| formula | space group | theory | remark | result | observed |
|---|---|---|---|---|---|
| sodium plumbite | Pbcn | HSE06 | - | calculated least direct gap 3.39 eV; calculated band gap with spin-orbit coupling 3.34 eV; calculated least direct gap with spin-orbit coupling 3.39 eV | - |
| elpasolite Cs$_2$KTbCl$_6$ | - | HSE06 | 4f levels left out | calculated least direct gap 6.60 eV | - |
| La$_4$MnOSe$_6$ | P6$_3$mc | HSE06 | - | calculated least direct gap 2.94 eV | - |
| Ca3MoO6 | P21/c | HSE06 | - | calculated least direct gap 4.00 eV; calculated band gap with spin-orbit coupling 3.79 eV | - |
| LuSBr | Pmmn | HSE06 | - | calculated least direct gap 3.80 eV; calculated band gap with spin-orbit coupling 3.72 eV | - |
| FeB$_2$O$_4$ | P-1 | HSE06 | - | calculated least direct gap 4.00 eV | - |
| RbZnInAs$_2$ | C2/m | HSE06 | - | calculated least direct gap 1.10 eV; calculated band gap with spin-orbit coupling 1.06 eV | - |
| SnI2O6F2 | P21 | HSE06 | - | calculated least direct gap 5.05 eV; calculated band gap with spin-orbit coupling 4.92 eV; calculated least direct gap with spin-orbit coupling 5.01 eV | band gap 4.08 eV |
| C$_{18}$H$_{30}$N$_4$O$_8$S$_2$ | P-1 | HSE06 | - | calculated least direct gap 4.33 eV; calculated band gap with spin-orbit coupling 4.25 eV | - |
| GdNpO$_4$ | P4/mmm | r²SCAN+U | - | calculated least direct gap 0.94 eV; calculated band gap with spin-orbit coupling 0.65 eV | - |
| Rb$_2$CaPu$_3$O$_{12}$ | C2 | HSE06 | - | calculated least direct gap 2.66 eV | - |
| C$_{12}$H$_{17}$NO$_3$ | P-1 | HSE06 | - | calculated least direct gap 6.11 eV; calculated band gap with spin-orbit coupling 6.11 eV | - |
| PaOSBr | R3m | HSE06 | - | calculated least direct gap 2.81 eV; calculated band gap with spin-orbit coupling 2.20 eV; calculated least direct gap with spin-orbit coupling 2.50 eV | - |
| Fe$_3$Cr$_2$Ti(PO$_4$)$_6$ | P1 | HSE06 | - | calculated least direct gap 1.61 eV | - |
| CdS$_6$I$_2$ | C2/m | HSE06 | - | calculated least direct gap 2.80 eV; calculated band gap with spin-orbit coupling 2.72 eV; calculated least direct gap with spin-orbit coupling 2.78 eV | - |
| TlSrO$_2$Cl | P2$_1$/m | HSE06 | - | calculated least direct gap 3.83 eV; calculated band gap with spin-orbit coupling 3.39 eV; calculated least direct gap with spin-orbit coupling 3.84 eV | - |
| CaMn4O8 | C2/m | HSE06 | - | calculated least direct gap 3.13 eV | - |
| BiFeO$_4$ | I4$_1$/a | HSE06 | - | calculated least direct gap 1.02 eV; calculated band gap with spin-orbit coupling 1.02 eV | - |
| BaLa$_2$NiO$_5$ | Immm | GW (G0W0 from r²SCAN) | - | calculated least direct gap 3.13 eV; calculated band gap with spin-orbit coupling 3.02 eV; quasiparticle weight at valence top 0.69; quasiparticle weight at conduction bottom 0.82 | - |
| LiVMoF$_6$ | P-31c | HSE06 | - | calculated least direct gap 3.73 eV | - |
| Rb3BO3 | P21/c | r²SCAN | - | calculated least direct gap 3.21 eV | - |
| NaUO3Cl | P21/m | HSE06 | - | calculated least direct gap 3.88 eV; calculated band gap with spin-orbit coupling 3.38 eV; calculated least direct gap with spin-orbit coupling 3.43 eV | - |
| CdZn$_3$Se$_4$ | P-4m2 | HSE06 | - | calculated least direct gap 2.11 eV; calculated band gap with spin-orbit coupling 1.97 eV; calculated least direct gap with spin-orbit coupling 1.97 eV | CdZn3Se4 (alloy, F-43m): band gap 2.46 eV (film, 15 K, photoluminescence) |
| SiH$_2$ClF | Cmc2$_1$ | HSE06 | - | calculated least direct gap 7.06 eV; calculated band gap with spin-orbit coupling 6.71 eV | - |
| InTe | P63/mmc | GW (G0W0 from r²SCAN) | - | calculated least direct gap 1.32 eV; quasiparticle weight at valence top 0.77; quasiparticle weight at conduction bottom 0.79; calculated band gap with spin-orbit coupling 1.16 eV; calculated least direct gap with spin-orbit coupling 1.23 eV | InTe (P63/mmc): band gap 1.8 eV (film, 2 layers, scanning tunnelling spectroscopy) |
| Cu2MgSiSeS3 | Cm | HSE06 | - | calculated least direct gap 2.69 eV; calculated band gap with spin-orbit coupling 2.68 eV | - |
| CaCrF$_5$ | P2$_1$2$_1$2$_1$ | r²SCAN+U | - | calculated least direct gap 3.56 eV | - |
| HgAlTeBr | P3m1 | HSE06 | - | calculated least direct gap 2.90 eV; calculated band gap with spin-orbit coupling 2.68 eV; calculated least direct gap with spin-orbit coupling 2.88 eV | - |
| Cs$_2$Dy$_2$HfS$_6$ | C2/m | HSE06 | 4f levels left out | calculated least direct gap 3.24 eV; calculated band gap with spin-orbit coupling 2.84 eV; calculated least direct gap with spin-orbit coupling 3.22 eV | - |
| MnH2C6O4S | C2/c, No. 15 | HSE06 | - | calculated least direct gap 3.87 eV | - |
| PuICl | P3m1 | HSE06 | - | calculated least direct gap 0.64 eV | - |
| cubic trilithium bismuthide | - | GW (G0W0 from r²SCAN) | - | calculated least direct gap 1.93 eV; quasiparticle weight at valence top 0.78; quasiparticle weight at conduction bottom 0.77; calculated band gap with spin-orbit coupling 0.64 eV; calculated least direct gap with spin-orbit coupling 1.39 eV | band gap 0.7 eV (thermal gap) |